Relaxed structures from a DFT study of Co on Dy's site in Dy2O3 (Ia-3)

They can include metastable forms and reference structures, such as a clean host or a free molecule. Learned potentials proposed many of the starting structures, and made any amorphous part.

A periodic cell (CoDy63O96, charge +3, atomic moments summing to 2.8 μB), relaxed in r2SCAN:
160
Lattice="-10.5989 -10.5989 0 -10.5989 0 -10.5989 0 -10.5989 -10.5989" pbc="T T T"
O -11.889 -11.837 -20.404
O -14.838 -14.383 -19.84
O -17.288 -16.952 -19.706
Dy -12.857 -10.631 -18.573
Dy -13.578 -15.881 -18.549
Dy -15.901 -13.247 -18.211
Dy -10.545 -7.955 -18.215
O -17.277 -14.849 -17.387
O -14.501 -11.637 -17.42
O -9.223 -9.568 -17.385
O -16.955 -19.708 -17.29
O -14.846 -17.391 -17.276
O -11.642 -12.1 -17.335
O -19.707 -17.29 -16.952
O -14.408 -14.525 -16.954
O -12.102 -9.233 -17.043
Dy -13.244 -18.213 -15.899
Dy -15.896 -15.898 -15.896
Dy -18.549 -13.58 -15.879
Dy -13.251 -12.918 -15.909
Dy -10.6 -10.604 -15.895
Dy -7.942 -8.295 -15.878
O -12.105 -14.542 -14.853
O -9.117 -11.969 -14.859
O -14.396 -9.231 -14.855
O -14.381 -19.842 -14.837
O -17.388 -17.279 -14.845
O -11.632 -17.424 -14.499
O -16.953 -14.411 -14.524
O -14.854 -12.103 -14.54
O -9.563 -9.109 -14.532
O -11.646 -6.8 -14.536
O -14.523 -16.956 -14.408
O -9.233 -14.854 -14.398
O -19.841 -14.838 -14.381
O -11.977 -11.649 -14.428
O -6.661 -9.553 -14.397
Dy -15.877 -18.552 -13.577
Dy -10.608 -13.251 -13.588
Dy -13.588 -10.607 -13.25
Dy -12.903 -5.316 -13.257
Dy -18.211 -15.9 -13.248
Dy -12.914 -15.914 -13.249
Dy -2.989 -10.659 -13.245
Dy -8.293 -10.601 -13.245
Dy -10.623 -18.575 -12.852
Dy -15.907 -13.252 -12.918
Dy -5.319 -13.256 -12.902
Dy -10.596 -7.949 -12.904
O -9.234 -17.045 -12.104
O -14.538 -14.859 -12.104
O -17.332 -11.643 -12.105
O -6.665 -11.633 -12.086
O -11.973 -9.552 -12.099
O -9.227 -6.336 -12.079
O -11.647 -14.434 -11.976
O -9.555 -12.099 -11.973
O -14.861 -9.118 -11.97
O -4.142 -9.096 -11.962
O -6.341 -6.801 -11.964
O -11.635 -3.816 -11.975
O -11.809 -20.453 -11.854
O -20.406 -11.885 -11.839
O -12.096 -17.348 -11.642
O -17.424 -14.499 -11.633
O -6.801 -14.535 -11.646
O -14.428 -11.979 -11.649
O -3.818 -11.976 -11.633
O -9.1 -9.224 -11.644
O -12.088 -6.665 -11.635
Dy -13.243 -2.981 -10.651
Dy -10.603 -15.897 -10.598
Dy -13.248 -13.59 -10.607
Dy -18.573 -12.858 -10.643
Dy -7.952 -12.904 -10.597
Dy -15.896 -10.601 -10.606
Dy -10.6 -10.599 -10.599
Dy -5.302 -10.597 -10.592
Dy -13.247 -8.294 -10.601
Dy -2.625 -8.34 -10.555
Dy -7.95 -7.608 -10.59
Dy -10.595 -5.301 -10.6
Dy -5.3 -5.299 -10.6
Dy -7.954 -18.217 -10.547
O -9.109 -14.533 -9.563
O -12.099 -11.974 -9.554
O -17.379 -9.222 -9.565
O -14.397 -6.662 -9.552
O -3.775 -6.699 -9.565
O -9.101 -3.85 -9.555
O -6.77 -9.219 -9.549
O -0.791 -9.312 -9.359
O -9.389 -0.745 -9.344
O -9.563 -17.381 -9.223
O -14.857 -14.397 -9.234
O -17.056 -12.102 -9.236
O -6.337 -12.08 -9.228
O -11.644 -9.099 -9.225
O -9.551 -6.764 -9.221
O -11.971 -14.862 -9.118
O -9.225 -11.645 -9.099
O -14.533 -9.565 -9.111
O -3.865 -9.555 -9.092
O -6.66 -6.338 -9.094
O -11.964 -4.153 -9.093
Dy -10.602 -13.248 -8.294
Dy -15.879 -7.941 -8.296
Dy -5.291 -7.945 -8.28
Dy -10.575 -2.623 -8.345
Dy -12.905 -10.597 -7.952
Dy -18.21 -10.539 -7.953
Dy -2.987 -5.297 -7.95
Dy -8.294 -15.881 -7.941
Dy -7.61 -10.591 -7.947
Dy -8.284 -5.284 -7.948
Dy -10.59 -7.947 -7.61
Dy -5.321 -2.645 -7.621
O -14.537 -11.644 -6.801
O -9.221 -9.549 -6.769
O -1.357 -6.359 -6.817
O -11.965 -6.343 -6.799
O -6.674 -4.242 -6.79
O -9.551 -14.397 -6.662
O -11.634 -12.088 -6.666
O -6.344 -9.094 -6.659
O -4.245 -6.787 -6.674
O -9.566 -3.774 -6.699
O -3.81 -3.918 -6.353
O -6.817 -1.355 -6.361
O -6.802 -11.966 -6.342
O -12.081 -9.229 -6.338
O -9.093 -6.656 -6.344
Dy -13.257 -12.902 -5.32
Dy -10.597 -10.594 -5.303
Dy -5.299 -10.598 -5.3
Dy -7.947 -8.28 -5.289
Dy -2.649 -7.617 -5.319
Dy -10.599 -5.299 -5.299
Dy -5.302 -5.3 -5.301
Dy -0.001 -5.298 -5.3
Dy -7.954 -2.985 -5.299
Dy -5.3 0.001 -5.3
O -9.096 -11.964 -4.155
O -6.79 -6.672 -4.243
O -1.492 -3.907 -4.245
O -9.555 -9.098 -3.863
O -6.352 -3.807 -3.922
O -4.244 -1.489 -3.908
O -11.975 -11.629 -3.813
O -6.696 -9.56 -3.777
O -3.921 -6.348 -3.811
Dy -10.653 -13.242 -2.982
Dy -5.297 -7.95 -2.987
Dy -8.341 -10.567 -2.624
Dy -7.619 -5.317 -2.649
O -3.91 -4.245 -1.492
O -6.359 -6.814 -1.357
O -9.308 -9.361 -0.794
Dy -5.299 -5.298 0
Co 0 0 0

A periodic cell (CoDy31O48, charge -1, atomic moments summing to 2.9 μB), relaxed in r2SCAN:
80
Lattice="0 0 -10.5989 0 10.5989 0 10.5989 0 0" pbc="T T T"
Co 10.594 0.011 -10.584
Dy 7.987 2.248 -10.575
Dy 2.61 2.967 -10.586
Dy 5.282 5.298 -10.591
Dy 10.58 5.298 -10.592
Dy 7.954 7.627 -10.595
Dy 5.284 10.596 -10.592
O 1.473 6.686 -9.557
O 9.095 9.232 -9.58
O 3.807 1.377 -9.54
O 6.788 3.916 -9.549
O 9.576 1.47 -9.216
O 1.031 3.82 -9.212
O 6.33 6.803 -9.224
O 4.223 9.111 -9.218
O 6.665 1.033 -9.096
O 3.914 4.257 -9.086
O 9.21 6.346 -9.1
O 1.326 9.614 -9.144
Dy 5.291 2.648 -8.287
Dy 10.586 8.003 -8.341
Dy 2.949 0.004 -7.965
Dy 7.592 5.3 -7.952
Dy 8.326 10.588 -7.996
Dy 2.284 5.309 -7.943
Dy 10.586 2.626 -7.616
Dy 5.277 7.959 -7.606
O 1.36 1.045 -6.77
O 9.209 4.251 -6.792
O 3.908 6.347 -6.785
O 6.658 9.554 -6.799
O 4.239 1.499 -6.66
O 6.333 3.802 -6.662
O 1.022 6.806 -6.675
O 9.548 9.102 -6.675
O 9.096 1.372 -6.336
O 1.488 3.932 -6.331
O 6.773 6.669 -6.342
O 3.777 9.23 -6.341
Dy 2.633 2.299 -5.28
Dy 7.942 2.983 -5.291
Dy 5.28 5.296 -5.291
Dy 10.58 5.298 -5.293
Dy 2.62 7.61 -5.292
Dy 7.932 8.295 -5.305
Dy 5.283 10.596 -5.29
Dy 10.581 10.596 -5.292
O 9.073 6.662 -4.252
O 6.788 1.362 -4.239
O 3.788 3.925 -4.24
O 1.468 9.224 -4.249
O 1.02 1.493 -3.904
O 9.541 3.788 -3.908
O 4.23 6.792 -3.92
O 6.324 9.09 -3.923
O 3.903 1.039 -3.784
O 6.654 4.247 -3.797
O 1.349 6.344 -3.788
O 9.199 9.549 -3.813
Dy 5.286 2.635 -2.978
Dy 10.575 7.97 -2.966
Dy 2.235 0.002 -2.587
Dy 2.969 5.296 -2.63
Dy 8.279 5.285 -2.64
Dy 7.617 10.586 -2.618
Dy 5.27 7.948 -2.295
Dy 10.573 2.593 -2.244
O 1.353 4.243 -1.483
O 6.646 6.335 -1.5
O 3.902 9.564 -1.484
O 9.23 0.989 -1.447
O 6.339 1.487 -1.362
O 4.233 3.792 -1.36
O 9.532 6.776 -1.371
O 1.001 9.116 -1.375
O 1.457 1.353 -0.987
O 9.088 3.909 -1.025
O 3.774 6.677 -1.032
O 6.76 9.215 -1.043
Dy 2.578 8.344 -0.008

A periodic cell (CoDy31O48, charge +4), relaxed in HSE06 with forces of up to 0.37 eV/Å left:
80
Lattice="0 0 -10.5989 0 10.5989 0 10.5989 0 0" pbc="T T T"
Co 10.352 0.258 -10.594
Dy 7.897 2.325 -10.586
Dy 2.854 8.16 -10.587
Dy 2.644 2.989 -10.532
O 9.26 9.541 -9.821
O 1.159 9.752 -9.782
O 3.828 1.373 -9.574
O 6.825 3.925 -9.554
O 1.513 6.724 -9.548
O 9.748 1.399 -9.401
O 6.341 6.824 -9.258
O 1.028 3.839 -9.219
O 4.197 9.104 -9.198
O 6.713 1.058 -9.107
O 3.913 4.253 -9.118
O 9.232 6.472 -9.109
Dy 0.009 7.938 -8.35
Dy 5.317 2.679 -8.285
Dy 3.074 0.084 -7.911
Dy 2.322 5.317 -7.93
Dy 7.62 5.33 -7.947
Dy 8.296 10.596 -7.936
Dy 0.066 2.666 -7.6
Dy 5.296 7.928 -7.594
O 1.375 0.96 -6.831
O 9.248 4.241 -6.843
O 3.911 6.359 -6.777
O 9.583 9.113 -6.75
O 6.686 9.566 -6.822
O 4.253 1.481 -6.683
O 6.359 3.814 -6.69
O 1.029 6.847 -6.699
O 9.133 1.361 -6.417
O 1.501 3.892 -6.357
O 6.798 6.677 -6.35
O 3.776 9.247 -6.334
Dy 7.953 8.288 -5.35
Dy 2.661 2.3 -5.276
Dy 7.947 2.978 -5.332
Dy 0.004 5.284 -5.333
Dy 5.299 5.289 -5.309
Dy 2.654 7.62 -5.263
Dy 0.013 10.588 -5.285
Dy 5.306 10.585 -5.287
O 6.817 1.348 -4.259
O 3.815 3.89 -4.266
O 9.116 6.676 -4.265
O 1.504 9.22 -4.008
O 1.052 1.49 -3.872
O 9.56 3.778 -3.936
O 4.239 6.767 -3.929
O 6.37 9.089 -3.936
O 6.683 4.245 -3.815
O 1.349 6.319 -3.803
O 9.239 9.546 -3.816
O 3.906 1.019 -3.75
Dy 5.327 2.65 -2.993
Dy 10.509 7.849 -3.047
Dy 2.985 5.237 -2.679
Dy 8.279 5.269 -2.672
Dy 7.593 10.535 -2.684
Dy 2.32 0.069 -2.597
Dy 5.3 7.916 -2.354
Dy 10.561 2.667 -2.301
O 1.359 4.163 -1.499
O 6.71 6.365 -1.501
O 3.869 9.512 -1.482
O 6.421 1.487 -1.379
O 4.238 3.744 -1.362
O 9.585 6.799 -1.373
O 9.313 0.818 -1.294
O 3.836 6.613 -1.077
O 6.761 9.227 -1.058
O 9.095 3.888 -1.049
O 1.141 1.25 -0.765
O 0.868 9.342 -0.561
Dy 7.931 7.635 -0.066
Dy 5.314 0.01 -0.007
Dy 0.002 5.296 -0.004
Dy 5.332 5.262 -0.022

A periodic cell (CoDy31O48, charge +3, net moment 1 μB), relaxed in HSE06 with forces of up to 0.13 eV/Å left:
80
Lattice="0 0 -10.5989 0 10.5989 0 10.5989 0 0" pbc="T T T"
Dy 7.928 2.277 -10.58
Dy 2.659 2.977 -10.545
O 9.291 9.483 -9.766
O 3.843 1.38 -9.563
O 6.827 3.916 -9.568
O 1.488 6.734 -9.568
O 9.904 1.303 -9.398
O 1.203 9.874 -9.426
O 0.989 3.785 -9.225
O 6.351 6.833 -9.249
O 4.145 9.105 -9.239
O 6.734 1.047 -9.102
O 3.894 4.246 -9.105
O 9.233 6.465 -9.102
Dy 0.017 7.997 -8.35
Dy 5.318 2.67 -8.283
Dy 2.991 0.069 -7.95
Dy 2.299 5.34 -7.94
Dy 7.615 5.333 -7.948
Dy 8.258 10.548 -7.901
Dy 5.256 7.94 -7.622
Dy 0.068 2.682 -7.539
O 1.379 1.025 -6.763
O 9.239 4.263 -6.808
O 3.902 6.349 -6.795
O 6.664 9.55 -6.821
O 4.243 1.492 -6.688
O 6.353 3.817 -6.684
O 1.021 6.848 -6.693
O 9.547 9.094 -6.72
O 9.097 1.365 -6.454
O 6.772 6.68 -6.358
O 3.763 9.248 -6.358
O 1.499 3.93 -6.343
Dy 2.667 2.313 -5.269
Dy 7.94 2.987 -5.314
Dy 5.29 5.297 -5.3
Dy 10.592 5.312 -5.291
Dy 2.642 7.617 -5.278
Dy 7.929 8.268 -5.317
Dy 0 10.586 -5.296
Dy 5.286 10.595 -5.29
O 6.827 1.345 -4.248
O 3.814 3.914 -4.238
O 9.091 6.677 -4.231
O 1.482 9.224 -4.169
O 1.039 1.492 -3.887
O 9.564 3.763 -3.911
O 4.237 6.783 -3.924
O 6.354 9.101 -3.918
O 3.925 1.042 -3.779
O 6.68 4.246 -3.813
O 1.344 6.351 -3.772
O 9.217 9.559 -3.833
Dy 5.324 2.653 -2.981
Dy 10.527 7.932 -2.994
Dy 2.29 0.022 -2.664
Dy 2.976 5.271 -2.65
Dy 7.613 10.528 -2.663
Dy 8.283 5.261 -2.646
Dy 10.584 2.622 -2.278
Dy 5.277 7.927 -2.321
O 1.36 4.15 -1.487
O 6.686 6.355 -1.488
O 3.883 9.555 -1.507
O 6.455 1.492 -1.369
O 9.559 6.767 -1.367
O 4.247 3.768 -1.349
O 0.811 9.295 -1.262
O 9.457 0.718 -1.246
O 9.108 3.845 -1.032
O 3.768 6.678 -1.041
O 6.763 9.226 -1.045
O 1.335 1.185 -0.846
Dy 7.944 7.636 -0.054
Co 0.065 10.583 -0.073
Dy 5.296 5.304 -0.004
Dy 10.589 5.302 0.001
Dy 2.647 8.321 -0.05
Dy 5.293 10.592 -0.007

A periodic cell (CoDy31O48, charge +2, net moment 2 μB), relaxed in HSE06:
80
Lattice="0 0 -10.5989 0 10.5989 0 10.5989 0 0" pbc="T T T"
Dy 7.98 2.254 -10.563
Dy 2.642 2.979 -10.541
O 9.323 9.382 -9.821
O 3.837 1.38 -9.565
O 6.832 3.914 -9.564
O 1.498 6.728 -9.568
O 9.815 1.275 -9.382
O 6.356 6.83 -9.254
O 1.211 9.823 -9.334
O 1.035 3.84 -9.22
O 4.151 9.106 -9.24
O 6.724 1.033 -9.1
O 3.915 4.243 -9.105
O 9.236 6.444 -9.107
Dy 5.328 2.662 -8.288
Dy 0.034 7.981 -8.348
Dy 2.977 0.06 -7.958
Dy 7.62 5.323 -7.956
Dy 8.343 10.562 -7.983
Dy 2.313 5.33 -7.94
Dy 0.058 2.643 -7.623
Dy 5.273 7.953 -7.624
O 1.379 1.036 -6.762
O 9.249 4.242 -6.832
O 3.918 6.358 -6.787
O 6.683 9.561 -6.836
O 4.242 1.496 -6.685
O 6.357 3.813 -6.682
O 1.035 6.833 -6.687
O 9.565 9.099 -6.729
O 9.103 1.362 -6.446
O 1.496 3.917 -6.358
O 6.784 6.679 -6.362
O 3.768 9.251 -6.36
Dy 5.298 0 -5.302
Dy 10.598 0 -5.302
Dy 2.66 2.313 -5.271
Dy 7.953 2.978 -5.325
Dy 5.299 5.299 -5.302
Dy 10.597 5.299 -5.302
Dy 2.644 7.621 -5.279
Dy 7.937 8.284 -5.332
O 6.829 1.348 -4.245
O 3.813 3.919 -4.242
O 9.101 6.681 -4.246
O 1.492 9.237 -4.159
O 1.032 1.499 -3.874
O 9.561 3.765 -3.916
O 4.239 6.785 -3.922
O 6.355 9.102 -3.92
O 3.914 1.037 -3.768
O 6.678 4.239 -3.816
O 1.347 6.356 -3.772
O 9.217 9.562 -3.841
Dy 5.323 2.644 -2.979
Dy 10.539 7.956 -2.98
Dy 8.283 5.269 -2.664
Dy 2.253 0.035 -2.621
Dy 2.977 5.275 -2.648
Dy 7.619 10.538 -2.646
Dy 10.561 2.617 -2.256
Dy 5.269 7.937 -2.316
O 1.36 4.154 -1.497
O 6.68 6.355 -1.499
O 3.873 9.566 -1.503
O 6.445 1.493 -1.364
O 4.241 3.769 -1.351
O 9.561 6.759 -1.383
O 9.383 0.777 -1.272
O 0.784 9.321 -1.223
O 9.098 3.871 -1.036
O 3.765 6.684 -1.04
O 6.76 9.218 -1.039
O 1.272 1.215 -0.781
Dy 7.955 7.62 -0.062
Co -0.001 0.001 -0.002
Dy 5.298 0 -0.003
Dy -0.001 5.299 -0.003
Dy 5.298 5.299 -0.002
Dy 2.616 8.344 -0.042

A periodic cell (CoDy31O48, net moment 4 μB), relaxed in HSE06 with forces of up to 0.12 eV/Å left:
80
Lattice="0 0 -10.5989 0 10.5989 0 10.5989 0 0" pbc="T T T"
Dy 8.008 2.231 -10.598
Dy 2.627 2.97 -10.58
O 9.189 9.27 -9.676
O 3.833 1.378 -9.558
O 6.83 3.91 -9.567
O 1.501 6.7 -9.571
O 9.76 1.322 -9.354
O 1.04 3.825 -9.226
O 6.35 6.812 -9.24
O 4.217 9.1 -9.237
O 1.313 9.672 -9.182
O 6.72 1.032 -9.105
O 3.931 4.255 -9.093
O 9.232 6.371 -9.109
Dy 0.018 7.997 -8.353
Dy 5.321 2.651 -8.301
Dy 2.97 0.023 -7.975
Dy 7.616 5.308 -7.962
Dy 8.353 10.549 -8.01
Dy 2.303 5.316 -7.95
Dy 0.039 2.618 -7.639
Dy 5.289 7.953 -7.616
O 1.381 1.04 -6.771
O 9.244 4.235 -6.829
O 3.92 6.354 -6.793
O 6.681 9.559 -6.827
O 4.258 1.506 -6.672
O 6.353 3.803 -6.678
O 1.041 6.82 -6.679
O 9.57 9.092 -6.694
O 9.106 1.364 -6.413
O 1.497 3.921 -6.354
O 6.793 6.671 -6.352
O 3.778 9.239 -6.354
Dy 10.596 0.001 -5.301
Dy 2.654 2.305 -5.288
Dy 7.96 2.98 -5.318
Dy 5.297 5.298 -5.303
Dy 10.596 5.3 -5.303
Dy 2.638 7.618 -5.282
Dy 7.944 8.293 -5.319
Dy 5.297 10.597 -5.301
O 6.817 1.359 -4.252
O 3.802 3.927 -4.25
O 9.098 6.678 -4.247
O 1.488 9.235 -4.193
O 1.028 1.507 -3.909
O 9.557 3.78 -3.925
O 4.245 6.793 -3.927
O 6.34 9.091 -3.931
O 3.915 1.042 -3.775
O 6.675 4.246 -3.813
O 1.352 6.361 -3.777
O 9.215 9.556 -3.831
Dy 5.311 2.646 -2.987
Dy 10.561 7.979 -2.965
Dy 8.293 5.279 -2.653
Dy 2.243 0.046 -2.594
Dy 2.981 5.294 -2.641
Dy 7.626 10.578 -2.63
Dy 10.575 2.6 -2.25
Dy 5.272 7.948 -2.303
O 1.365 4.225 -1.496
O 6.666 6.345 -1.513
O 3.878 9.569 -1.497
O 9.284 0.924 -1.421
O 6.378 1.497 -1.366
O 4.244 3.785 -1.364
O 9.555 6.775 -1.379
O 0.835 9.277 -1.25
O 9.096 3.899 -1.031
O 3.768 6.687 -1.035
O 6.765 9.219 -1.048
O 1.408 1.328 -0.929
Co 0 0.001 -0.001
Dy 0 5.3 -0.004
Dy 5.299 5.298 -0.004
Dy 7.968 7.628 -0.02
Dy 2.588 8.367 -0.01
Dy 5.299 10.597 -0.001

A periodic cell (CoDy31O48, charge -1, net moment 3 μB), relaxed in HSE06 with forces of up to 0.14 eV/Å left:
80
Lattice="0 0 -10.5989 0 10.5989 0 10.5989 0 0" pbc="T T T"
Co 0.016 0.017 -10.587
O 3.819 1.387 -9.569
O 6.813 3.927 -9.578
O 1.5 6.696 -9.582
O 9.134 9.254 -9.63
O 9.622 1.462 -9.269
O 6.348 6.819 -9.253
O 1.045 3.83 -9.238
O 4.241 9.113 -9.248
O 1.344 9.633 -9.163
O 6.685 1.04 -9.116
O 3.931 4.267 -9.108
O 9.229 6.363 -9.122
Dy 0.009 8.017 -8.369
Dy 5.312 2.656 -8.315
Dy 2.966 0.016 -7.992
Dy 2.299 5.321 -7.967
Dy 7.611 5.31 -7.979
Dy 8.348 10.592 -8.025
Dy 0.005 2.634 -7.649
Dy 5.295 7.969 -7.632
O 1.375 1.055 -6.795
O 9.232 4.256 -6.829
O 3.927 6.358 -6.815
O 6.677 9.568 -6.833
O 4.255 1.516 -6.684
O 6.347 3.811 -6.688
O 1.036 6.824 -6.697
O 9.567 9.107 -6.701
O 9.103 1.376 -6.373
O 1.505 3.94 -6.358
O 6.794 6.677 -6.369
O 3.785 9.242 -6.37
Dy 5.296 0.008 -5.317
Dy 10.595 0.008 -5.315
Dy 2.646 2.31 -5.303
Dy 7.957 2.993 -5.321
Dy 5.296 5.308 -5.318
Dy 10.595 5.308 -5.317
Dy 2.635 7.622 -5.313
Dy 7.948 8.304 -5.332
O 6.806 1.372 -4.268
O 3.799 3.938 -4.267
O 9.085 6.672 -4.278
O 1.491 9.241 -4.265
O 6.336 9.095 -3.954
O 1.03 1.509 -3.93
O 9.557 3.792 -3.938
O 4.246 6.805 -3.947
O 3.915 1.046 -3.803
O 6.667 4.256 -3.819
O 1.36 6.358 -3.807
O 9.216 9.558 -3.838
Dy 5.298 2.644 -3.004
Dy 10.587 7.981 -2.985
Dy 2.981 5.305 -2.657
Dy 8.296 5.293 -2.666
Dy 2.243 0.02 -2.606
Dy 7.628 0.002 -2.642
Dy 10.583 2.599 -2.267
Dy 5.284 7.96 -2.32
O 9.233 1.008 -1.494
O 1.367 4.254 -1.509
O 6.664 6.348 -1.528
O 3.914 9.577 -1.519
O 6.346 1.503 -1.384
O 4.245 3.798 -1.384
O 9.549 6.786 -1.398
O 0.994 9.133 -1.377
O 3.783 6.686 -1.057
O 6.777 9.228 -1.065
O 1.454 1.356 -0.993
O 9.096 3.925 -1.046
Dy 5.298 0.008 -0.018
Dy 8.007 2.254 -0.007
Dy 2.622 2.977 -0.01
Dy 5.299 5.306 -0.02
Dy 10.597 5.308 -0.018
Dy 7.973 7.639 -0.026
Dy 2.591 8.357 -0.034

A periodic cell (CoDy31O48, charge -2, net moment 2 μB), relaxed in HSE06 with forces of up to 0.14 eV/Å left:
80
Lattice="0 0 -10.5989 0 10.5989 0 10.5989 0 0" pbc="T T T"
Dy 2.638 2.979 -10.59
Dy 7.957 7.61 -10.588
Dy 2.634 8.287 -10.588
Co 0.88 0.005 -10.526
O 3.841 1.386 -9.561
O 6.792 3.908 -9.578
O 1.498 6.654 -9.555
O 8.931 9.093 -9.388
O 1.065 3.809 -9.212
O 6.329 6.772 -9.23
O 4.268 9.1 -9.226
O 6.659 1.013 -9.112
O 9.445 1.633 -9.132
O 3.939 4.256 -9.09
O 9.222 6.268 -9.111
O 1.372 9.47 -9.009
Dy 5.323 2.63 -8.31
Dy 10.544 7.963 -8.311
Dy 2.969 0.01 -7.991
Dy 8.335 0.019 -7.998
Dy 7.606 5.266 -7.968
Dy 2.307 5.307 -7.949
Dy 10.586 2.64 -7.614
Dy 5.321 7.963 -7.616
O 1.38 1.05 -6.794
O 9.225 4.262 -6.778
O 3.942 6.35 -6.804
O 6.678 9.567 -6.795
O 4.255 1.501 -6.68
O 6.348 3.785 -6.665
O 1.04 6.796 -6.672
O 9.583 9.099 -6.632
O 6.81 6.66 -6.354
O 3.795 9.229 -6.364
O 9.125 1.377 -6.277
O 1.516 3.947 -6.324
Dy 0.005 0 -5.291
Dy 2.647 2.3 -5.301
Dy 7.964 2.986 -5.28
Dy -0.001 5.309 -5.296
Dy 5.305 5.296 -5.305
Dy 2.64 7.614 -5.314
Dy 7.959 8.299 -5.31
Dy 5.295 10.593 -5.314
O 6.774 1.37 -4.272
O 3.802 3.93 -4.26
O 9.092 6.671 -4.253
O 1.507 9.225 -4.266
O 6.325 9.077 -3.957
O 1.057 1.498 -3.935
O 9.565 3.819 -3.926
O 4.251 6.793 -3.944
O 3.923 1.034 -3.809
O 6.668 4.252 -3.795
O 1.37 6.353 -3.799
O 9.223 9.541 -3.803
Dy 5.289 2.632 -2.992
Dy 0.004 7.972 -2.962
Dy 7.612 0.007 -2.649
Dy 2.985 5.3 -2.646
Dy 8.299 5.298 -2.64
Dy 2.298 10.578 -2.616
Dy 10.591 2.619 -2.3
Dy 5.303 7.942 -2.318
O 9.104 1.207 -1.686
O 1.385 4.274 -1.486
O 6.655 6.32 -1.518
O 3.958 9.54 -1.518
O 6.282 1.473 -1.38
O 4.246 3.797 -1.377
O 9.556 6.794 -1.371
O 1.129 9.03 -1.406
O 1.54 1.421 -1.102
O 6.799 9.206 -1.065
O 9.104 3.958 -1.032
O 3.803 6.662 -1.048
Dy 8.012 2.26 -0.028
Dy 0.005 5.29 -0.001
Dy 5.304 5.282 -0.009
Dy 5.311 10.584 -0.009

A periodic cell (CoDy31O48, charge -3, net moment 1 μB), relaxed in HSE06:
80
Lattice="0 0 -10.5989 0 10.5989 0 10.5989 0 0" pbc="T T T"
Dy 7.939 7.603 -10.591
Dy 2.615 8.32 -10.591
Dy 2.583 2.938 -10.497
Co 1.123 0.324 -10.216
O 3.971 1.425 -9.605
O 6.79 3.918 -9.582
O 1.493 6.691 -9.553
O 8.887 9.083 -9.372
O 1.016 3.922 -9.208
O 6.313 6.769 -9.234
O 4.267 9.123 -9.223
O 6.668 1.01 -9.112
O 9.362 1.657 -9.121
O 3.927 4.262 -9.07
O 9.217 6.284 -9.124
O 1.357 9.473 -9.002
Dy 5.342 2.639 -8.314
Dy 10.532 7.98 -8.318
Dy 8.32 0.022 -7.992
Dy 2.953 0.106 -8.044
Dy 2.292 5.323 -7.953
Dy 7.622 5.264 -7.972
Dy 0.088 2.547 -7.697
Dy 5.303 7.976 -7.621
O 9.246 4.232 -6.814
O 3.938 6.354 -6.801
O 6.667 9.566 -6.791
O 1.403 0.991 -6.68
O 4.261 1.523 -6.681
O 6.369 3.793 -6.663
O 1.026 6.795 -6.676
O 9.573 9.093 -6.623
O 6.803 6.657 -6.362
O 3.786 9.229 -6.363
O 9.142 1.363 -6.289
O 1.535 3.926 -6.339
Dy 2.642 2.285 -5.282
Dy 7.987 2.971 -5.303
Dy 5.299 5.287 -5.31
Dy 10.597 5.272 -5.329
Dy 2.636 7.613 -5.321
Dy 7.949 8.29 -5.316
Dy 5.271 10.587 -5.321
Dy 10.592 10.593 -5.267
O 6.771 1.364 -4.292
O 9.076 6.637 -4.287
O 1.493 9.21 -4.284
O 3.801 3.929 -4.248
O 6.312 9.068 -3.966
O 1.052 1.489 -3.905
O 9.57 3.804 -3.931
O 4.246 6.785 -3.942
O 3.917 1.022 -3.802
O 6.667 4.241 -3.806
O 1.368 6.312 -3.82
O 9.205 9.512 -3.793
Dy 5.284 2.627 -2.988
Dy 0.005 7.938 -2.989
Dy 7.606 0.005 -2.662
Dy 8.291 5.284 -2.654
Dy 2.981 5.289 -2.626
Dy 2.282 10.541 -2.608
Dy 10.595 2.615 -2.289
Dy 5.292 7.935 -2.318
O 9.087 1.221 -1.708
O 1.383 4.265 -1.47
O 6.64 6.302 -1.525
O 1.178 8.925 -1.477
O 3.976 9.547 -1.526
O 6.288 1.465 -1.395
O 4.239 3.782 -1.368
O 9.52 6.802 -1.396
O 1.549 1.401 -1.124
O 6.81 9.192 -1.088
O 9.104 3.971 -1.034
O 3.797 6.667 -1.036
Dy 7.997 2.269 -0.044
Dy 0.008 5.328 -0.02
Dy 5.278 5.271 -0.008
Dy 5.33 10.577 -0.01
